Calculated properties

With LAK, we obtain for eskolaite (chromic oxide) (+1% biaxial strain parallel to (0001)) a net moment of 0.00 μB per atom. Calculations on VPtSi in F-43m, cubic (at the lattice parameters of VCoSi) with WC yield a net moment of 0.21 μB per atom. Calculations on CrNi3 in R-3m with PBEsol yield a net moment of 0.25 μB per atom. With HSE06, we obtain for vanadyl molybdate in P4/n, tetragonal a net moment of 0.14 μB per atom. Calculations on FeCrO3 in R32, rhombohedral with r2SCAN yield a net moment of 0.00 μB per atom. Calculations on CoNiCu in C2, monoclinic (-4.5% biaxial strain parallel to (010)) with PBE yield a net moment of 0.73 μB per atom. With WC, we obtain for PtCoNi2B2 in Fmm2, orthorhombic a net moment of 0.16 μB per atom. Calculations on HfV in Pm-3m, cubic with PBE (remark: not the ground state) yield a net moment of 1.18 μB per atom. With PBEsol, we obtain for AuCo4In3 in P-6m2 (at 5 GPa) a net moment of 0.83 μB per atom. With PBEsol, we obtain for L10 MnNi (at a pressure of 6 GPa) a net moment of 0.00 μB per atom. With LDA, we obtain for FeCo2Pt in Pmmm a net moment of 1.53 μB per atom. With RPBE, we obtain for HfVN2F2 in Pm, monoclinic (strained +1.5% in shear between [100] and [010]) a net moment of 0.17 μB per atom. Calculations on Mn4SeTe3 in Pmm2, orthorhombic (strained +1.8% in shear between [100] and [001]) with rev-vdW-DF2 yield a net moment of 0.00 μB per atom. With r2SCAN, we obtain for Hf2RuTiO8 in C222, orthorhombic a net moment of 0.17 μB per atom. Experimentally, unstrained Fe0.5Pt0.5 (alloy, Fm-3m) has a saturation moment per atom of 1.48 μB (4.2 K, magnetization). Calculations on PtFe in P4/mmm (on the lattice of MnFe) with AM05 yield a net moment of 0.00 μB per atom. With PBE+U, we obtain for CaFeV3O10 in P-1, triclinic a net moment of 0.00 μB per atom.